Computed values

Formula	Space group	Case	experiment	Method	Computed smallest direct gap [eV]
TiO₂	Pnma	-	TiO2 (anatase, I41/amd): smallest direct gap 3.98 eV (experiment quoted from earlier work)	DFT (LDA)	3.026
ordered ZnS₀.₅Se₀.₅	P3m1	(112̄0) surface plane, 5.8 Å film	-	HSE06@PBE	3.613
GeBiSbTe₄	R3m	2D sheet, 1 layer	bulk GeBiSbTe4 (trigonal, R-3m): band gap 0.2 eV	DFT (LDA)	0.621
Si₂CGe	P3m1	(112̄0) surface plane, 7.1 Å film	-	DFT-PBE	0.404
α-cristobalite SiO2	P41212	(001) surface, 15.8 Å film	bulk SiO2 (P42/mnm): optical gap 8.75 eV (single crystal, 290 K, optical absorption threshold)	HSE06@PBE	5.744
rutile HfO₂	P4₂/mnm	-	HfO2 (phase not stated): smallest direct gap 5.9 eV	PBE0@PBE	6.586
GeSiN₂O	-	slab model of the (100) surface, about 10 Å thick (on the ordered crystal's own axes)	-	PBE0@PBE	5.290
guanajuatite (Bi₂Se₃)	-	(1 0 0) surface plane, 5.8 Å film	bulk Bi2Se3 (R-3m): band gap 0.3 eV (298 K)	optB86b-vdW	1.201
ordered Mg₀.₂₅Zn₀.₇₅O	Cm	-	Mg0.25Zn0.75O (alloy, P63mc): band gap 3.83 eV (film, optical absorption)	HSE06@PBE	3.129
InN	F-43m	(110) surface, 10.7 Å film	bulk InN (zincblende, F-43m): band gap 0.61 eV (direct)	PBE+D3(BJ)	0.454
GaBaLiP₂	I4̄m2	-	-	PBE+D3	0.435
WSeS	P3̄m1	2D sheet, 5 layers	WSeS (alloy, P63/mmc): optical gap 1.77 eV (1 layer, micro-photoluminescence peak)	PBE+D3(BJ)	1.723
ordered Ge₀.₄Si₀.₆	C2/m	-	-	DFT-PBEsol	0.740
Li₄SiGeO₆	Cm	(0 1 0) surface plane, 9.5 Å film	-	HSE06@PBE	6.035
α-SnSe	Pnma	sheet, 1 layer	bulk SnSe (orthorhombic, Pnma): smallest direct gap 1.2 eV (300 K)	HSE06@PBE	1.306
SrSnS2	P21/c	-	-	rSCAN	1.690
ordered AlP₀.₅As₀.₅	R3m	(112̄0) surface plane, 5.9 Å film	-	HSE03	0.750
K2NiF4-type ZrBa₂S₄	-	(1 0 0) surface plane, 12.3 Å film	-	HSE06@PBE	2.083
InSbSe3	R3m	-	InSbSe3 (Pnma): band gap 0.92 eV (optical measurement)	DFT-HSE06	0.720
fluorite CaF₂	-	(1 1 1) surface plane, 6.4 Å film	bulk CaF2 (Fm-3m): smallest direct gap 12.1 eV (far-UV reflectance)	HSE06@PBE	8.761
Bi₂O₂Te	I4/mmm	(1 0 1) surface plane, 7.6 Å film	-	DFT-PBEsol	1.127
sinoite (Si₂N₂O)	-	(0 1 0) surface plane, 11.1 Å film	-	HSE06@PBE	4.661
NaCl-type KH	-	(0 0 1) surface plane, 22.4 Å film	-	PW91	3.510
1T-HfS₂	-	-	-	DFT-PBEsol	1.703